Calculated properties

* fluorite-type LuH₂: r2SCAN near-Fermi-level density of states (DOS, window half-width ≈ 0.2 eV) 0.181 states/eV per atom, average band velocity magnitude at EF 7.697 10⁵ m/s, orientationally averaged unscreened plasma frequency 5.266 eV, product of resistivity and electron mean free path, averaged over directions 13.94 10⁻¹⁶ Ω m²
* SrI₂ (Fm3̄m, no. 225): PBEsol minimum optical phonon frequency ω_min at the Γ point (imaginary modes negative) 83.28 cm-1
* PtCu₃ (Pmmm, no. 47): LDA near-Fermi-level density of states (DOS, window half-width ≈ 0.2 eV) 0.334 states/eV per atom, average band velocity magnitude at EF 7.037 10⁵ m/s, orientationally averaged unscreened plasma frequency 6.590 eV, product of resistivity and electron mean free path, averaged over directions 9.243 10⁻¹⁶ Ω m²
* YGaN₂ (I4̄2d, no. 122): LDA enthalpy of formation -1.15 eV per atom
* fluorite-type PtAl₂: PBEsol (remark: without LO-TO splitting) highest optical phonon frequency at Γ 299 cm-1
* Cs₂GeCl₆ (Fm3̄m, no. 225): PBEsol atomic volume 29.5 Å3/atom; vs measured: volume 29.56 Å³/atom (diffraction)
* brucite MgH₂O₂, at 6 GPa: GW (G0W0 from PBE) theoretical lowest direct band-gap energy E_dir 8.109 eV
* La₄BiSb₃ (Pm3̄m, no. 221): PET-OMAD-S (machine-learned potential) Γ-point frequency of the computational cell's topmost phonon branch 105.3 cm-1, energy relative to the composition-weighted average of LaSb and LaBi in their Fm3̄m forms -1.814 meV atom⁻¹
* TiTaAl₂ (P4/mmm, no. 123): MACE-MPA-0 (machine-learned potential) elastic tensor component C44 109.0 GPa, Poisson's ratio (Hill) 0.312, longitudinal sound velocity vl (polycrystalline) 5.793 km s⁻¹, vt (polycrystal) 3.026 km s⁻¹, Debye temperature ΘD from the average sound velocity 396.4 K
* CsCl-type CoAl: PW91 near-Fermi-level density of states (DOS, window half-width ≈ 0.2 eV) 0.453 states/eV per atom, average band velocity magnitude at EF 3.081 10⁵ m/s
* NaCl-type CsI: PBE (remark: without LO-TO splitting) highest optical phonon frequency at Γ 54 cm-1; vs measured: CsI (Pm-3m): highest zone-centre phonon 63.7 cm⁻¹ (give or take 1.7)
* TiCu₂Al (P4mm, no. 99): PET-OMAD-S (machine-learned potential) elastic tensor component C44 96.54 GPa, Poisson's ratio (Hill) 0.371, longitudinal sound velocity vl (polycrystalline) 5.293 km s⁻¹, vt (polycrystal) 2.399 km s⁻¹, Debye temperature ΘD from the average sound velocity 339.0 K
* graphite (C) (P6₃/mmc, no. 194), +2.4% biaxial strain in the (0001) plane: rev-vdW-DF2 atomic volume 9.1 Å3/atom; vs measured: unstrained C (P63/mmc): volume 8.82 Å³/atom (diffraction)
* ordered KI₀.₅Br₀.₅ (P4/mmm, no. 123): PBEsol G_VRH 6.89 GPa, E_VRH 17.65 GPa, Γ-point frequency of the computational cell's topmost phonon branch 132.4 cm-1, energy relative to the composition-weighted average of KI and KBr in their Fm3̄m forms 17.55 meV atom⁻¹, Poisson's ratio (Hill) 0.281, longitudinal sound velocity vl (polycrystalline) 2.748 km s⁻¹
* PdSb2 (Pa-3): PBEsol atomic volume 22.5 Å3/atom; vs measured: volume 22.51 Å³/atom (diffraction)
* ZrWAlC (P6₃mc, no. 186): PBEsol (remark: without LO-TO splitting) highest optical phonon frequency at Γ 660 cm-1